compound  symmetry  system  theory  calculated E_gap [eV]  observed
(001)-oriented NiCoSi2 surface  P2_1  8.9 Å thick film  DFT-PBEsol  0.00  -
HfTiSi2  P21/m  (010) surface, 5.6 Å film  optB88-vdW  0.00  -
cadmium germanium diarsenide  -  (110) surface slab, around 8 Å in thickness, indices relative to the ordered structure's axes, outermost As exchanged for Bi  DFT-r2SCAN  0.54  -
(010)-oriented CuCoTi2 surface  P2_1/m  9.0 Å thick film  DFT-PBEsol  0.00  -
TaVC2  P-6  -  revTPSS  0.00  -
1T-stannic selenide  P-3m1  -  HSE06@PBE  0.92  optical gap 1.21 eV (300 K, piezoreflectance)
ZnMgO2  R3m  -  HSE03  2.94  Mg0.5Zn0.5O (alloy): band gap 4.5 eV (film)
SnGe2ZnO4  Pmm2  -  HSE06@PBE  1.99  -